{"compound": "wurtzite ZnTe", "system": "+2.4% (101̄0) biaxial strain, out-of-plane dimension fixed", "method": "AM05+U", "remark": "doubtful", "orientationally averaged electronic relative permittivity εr,∞": 8.395, "directionally averaged long-wavelength refractive index": 2.897, "lab value": "unstrained ZnTe (F-43m): electronic permittivity = 7.28; unstrained ZnTe (zincblende, F-43m): refractive index = 2.8 (at 1030 nm)"}